DFT results

compound; symmetry; system; theory; result; measured
VPt₂S₆; R3̄, rhombohedral; ferromagnetic (101̄0) planes stacked antiferromagnetically; r2SCAN meta-GGA; maximum local spin moment 1.183 Bohr magnetons; -
MoInO₄; Cmmm, orthorhombic; -; HSEsol; maximum local spin moment 0.909 Bohr magnetons; -
Ge₂MnSe₄; C2/m, monoclinic; moments aligned ↑↑↓; r2SCAN+rVV10; maximum local spin moment 3.607 Bohr magnetons; -
CmCl₃; P6₃/m, hexagonal; -; mTASK; maximum local spin moment 7.506 Bohr magnetons; -
ZnMoF₆; R3̄, rhombohedral; -; MS-B86bl; maximum local spin moment 1.710 Bohr magnetons; -
KMnBiCl₆; P312, trigonal; ferromagnetic (0001) planes stacked antiferromagnetically; DFT (PBEsol); "maximum local spin moment 4.407 Bohr magnetons; E − E_FM (FM-initialized reference) -0.55 meV per Mn atom"; -
TiOF; P4₁2₁2, tetragonal; constrained to the VOF lattice; HSE03; maximum local spin moment 0.726 Bohr magnetons; -
Cs₃TbF₆; Fm3̄m, cubic; -; HSE06 hybrid DFT; maximum local spin moment 5.875 Bohr magnetons; -
BaRuO₄; I4₁/amd, tetragonal; -; SCAN; maximum local spin moment 0.281 Bohr magnetons; -
Cs₂CuF₄; I4/mmm, tetragonal; -; HSE06 hybrid DFT; maximum local spin moment 0.838 Bohr magnetons; -
FeGaO₃; P6₃/mmc, hexagonal; -; WC; maximum local spin moment 3.961 Bohr magnetons; FeGaO3 (Pna21): ordered moment = 3.9 μB (for Fe, Fe1 site)
Ca₂CrO₃I; P4/nmm, tetragonal; -; LDA+U; maximum local spin moment 2.834 Bohr magnetons; -
CaFeTeO6; P312; spins parallel; B3PW91; maximum local spin moment 1.901 Bohr magnetons; -
NpO2; Fm-3m; -; r2SCAN-L; maximum local spin moment 2.996 Bohr magnetons; -
Sr₂NiO₄; Fd3̄m, cubic; -; DFT (PBEsol); maximum local spin moment 1.986 Bohr magnetons; -
HfZr2VN4; Cm; +0.75% uniaxial strain along [100]; HISS; maximum local spin moment 2.046 Bohr magnetons; -